Simulation summary

rev-vdW-DF2 predicts that Sb4S3Se2Te [P3m1] has a volume of 27.2 Å³ per atom.

HSE predicts that trigonal TaTiScO6 [No. 163] has a volume of 11.4 Å³ per atom.

r2SCAN+rVV10 predicts that ScAlGe [Cmcm] has a volume of 17.7 Å³ per atom.

PET-OMat-S (machine-learned potential) predicts that CrBiTe2 [R-3m] (at 3 GPa) has a volume of 27.9 Å³ per atom.

MACE-MPA-0 (machine-learned potential) predicts that tetragonal Rh4SrP3 [No. 123] has a volume of 17.0 Å³ per atom.

Measurements on PdCu (Pm-3m) find a volume of 13.34 Å³/atom (diffraction). MACE-MPA-0 (machine-learned potential) gives PdCu [Pmmn] a volume of 13.8 Å³ per atom.

PET-OMat-S+D3(BJ) (machine-learned potential) predicts that InSeBr [P3m1] has a volume of 28.0 Å³ per atom.

GGA-PBEsol gives monoclinic Mn6S4SeTe [No. 8] (remark: not the ground state) a volume of 22.2 Å³ per atom.

GGA-PBEsol predicts that monoclinic ordered In0.4Al0.6P0.8Sb0.2 [No. 8] has a volume of 23.8 Å³ per atom.

r2SCAN+D3(BJ)-ATM predicts that AgAl2S4 [P-42m] (+0.5% biaxial strain in the (001) plane) has a volume of 21.8 Å³ per atom.

MACE-MPA-0 (machine-learned potential) predicts that monoclinic Sn2Al2Co [No. 12] has a volume of 19.1 Å³ per atom.

rev-vdW-DF2 gives monoclinic Sn2WS3Te2Se [No. 8] a volume of 25.5 Å³ per atom.

r²SCAN gives orthorhombic ordered Hg0.75Zn0.25Te [No. 38] a volume of 33.7 Å³ per atom.

Experimentally, C18H8B2N4O4 (P-1) at ambient pressure has a volume of 11.64 Å³/atom (173 K, diffraction). CHGNet 0.3.0+D3(BJ) (machine-learned potential) gives triclinic C18H8B2N4O4 [No. 2] (P = 3 GPa) (remark: doubtful: the cell isn't fully relaxed) a volume of 8.9 Å³ per atom.

When unstrained La2Cu2O5 (Pbam) is measured, the volume is 12.52 Å³/atom (296 K, diffraction). r²SCAN gives La2Cu2O5 [Pbam] (+0.8% biaxial strain in the (100) plane) a volume of 12.4 Å³ per atom.

r2SCAN+rVV10 gives monoclinic TaPtF6 [No. 12] (biaxial ε∥ = -3.6%, (100) plane) a volume of 14.3 Å³ per atom.